Computed values

formula & space group & system & theory & remark & result & experimental value \\
\hline
RbNaH2 & P4/mmm & - & PBE & - & highest zone-centre vibration of the computed cell 784.8 cm⁻¹ & - \\
ordered Sn0.5Si0.5O2 & #31 & (100)-oriented surface, slab thickness = 4.4 Å & LDA & doubtful: the gap is so narrow that the bands may be crossed or inverted & calculated band gap 0.04 eV & - \\
LaSc3N4 & Cmmm & neutral Sc vacancy (site 2 of 2), 32-atom cell & PBE & doubtful: the moment doesn't fit the electron count, so bands are partly filled on this k-mesh & net spin moment of the cell 0.540 μB; largest spin moment on one atom 0.101 μB & - \\
Ga3InAsPSb2 & #8 & - & SevenNet-l3i5 (machine-learned potential) & - & energy of formation -0.22 eV/atom & - \\
Mo2Hf2CN & #65 & (100)-oriented surface, slab thickness = 7.0 Å & PET-OMat-S (machine-learned potential) & - & surface energy 1.75 J/m2 & - \\
HfZrO4 & P21 & (100) surface, 5.0 Å film & PBEsol & - & electron affinity 3.88 eV & - \\
Al4As3F3 & #8 & (010)-oriented surface, slab thickness = 7.9 Å & HSE06@PBE & - & electron affinity 3.50 eV & - \\
Sb & - & (0001) film, about 7 Å thick, with Sn for the outermost Sb & PBEsol & - & density of states within about 0.2 eV of the Fermi level 0.782 states/eV per atom & - \\
alpha-VNaO3 & - & - & PBEsol & - & lattice constant a 10.62 Å; lattice constant b 9.518 Å; lattice constant c 5.884 Å; density 2.893 g/cm³; mean distance to the nearest neighbour 1.810 Å; β of the conventional cell 109.8 ° & a = 10.543, b = 9.458, c = 5.876 Å (powder XRD, on the paper's own axes), density 2.91 g/cm³ (α, monoclinic, single crystal, directly measured) \\
Al3In3P3Sb2As & #157 & - & r²SCAN & - & calculated smallest direct gap 0.443 eV & - \\
WSeTe & #8 & point defect Nb_{W} (next to 1 Se and 5 Te), sublattice concentration 1/8 & LDA & doubtful: it includes the strain energy of another functional's geometry & substitution energy -1.02 eV & - \\
SeS3 & #229 & - & PET-OMat-S (machine-learned potential) & - & volume 18.7 Å³/atom & - \\